V3Al in Cmcm / DFT-HSE06 / formation energy per atom -0.25 eV per atom
ordered Zr$_{0.8}$Ti$_{0.2}$Mg in P4/mmm, #123, +2% biaxial strain in the (001) plane, other dimensions held / TASK / N(E) within ~0.2 eV of E$_F$ 0.554 states/eV per atom
AgHgLiS$_3$SnTe in Cm, #8 / PET-OMat-S (machine-learned potential) / v$_t$ (polycrystal) 1.559 km/s / Debye temperature from elastic constants 173.8 K
UCo2Si2 in Fmmm, +3% biaxial strain in the (001) plane / DFT-r2SCAN / magnetization M 0.32 μB per atom
In$_2$PdPt$_3$ in P4/mmm, #123 / DFT-PBEsol / lowest ω$_{opt}$(Γ) (< 0 if imaginary) 49.25 cm^-1
Rh$_2$Si$_2$U in I4/mmm, #139 / DFT-r2SCAN / formation energy per atom -0.98 eV per atom
Co$_2$CuNiSn$_4$ in C2/m, #12 / AM05 / N(E) within ~0.2 eV of E$_F$ 0.643 states/eV per atom
AlGa$_7$Se$_7$Te in P3m1, #156, at 4 GPa / evGW0@PBEsol / theoretical bandgap energy 1.13 eV
Pb$_2$S$_3$Sn in Pmmn, #59, +0.5% biaxial strain in the (001) plane / DFT-HSE06 / theoretical smallest valence-to-conduction band gap at the same k-point 1.218 eV / elastic strain energy 0.463 meV/atom / mean in-plane normal stress in the tension-positive convention 0.625 GPa
NiSi$_2$Zr in Cmcm, #63 / r2SCAN+rVV10 / formation energy per atom -0.79 eV per atom
Cd$_2$Se$_5$Sn$_2$Zn in R3m, #160, at 4.5 GPa / DFT-r2SCAN / mean atomic volume 22.3 A^3/atom
Cr$_2$Mo$_3$Nb$_3$ in Immm, #71 / DFT-r2SCAN / N(E) within ~0.2 eV of E$_F$ 0.541 states/eV per atom
NbCo2Ir in Fm-3m / PBEsol+DMFT / theoretical bandgap energy 0.00 eV
MoSiTa in Pnma, #62 / SCAN (remark: doubtful: it includes the strain energy of another functional's geometry) / formation energy per atom -0.42 eV per atom
RuSi in P4/nmm, #129 / DFT-HSE06 / theoretical bandgap energy 0.00 eV; vs expt.: RuSi (P213): band gap = 0.31 eV (activated resistivity)
Se$_3$Ta$_2$ in P2$_1$/m, #11, +1% uniaxial strain along [100] / DFT-r2SCAN / N(E) within ~0.2 eV of E$_F$ 0.394 states/eV per atom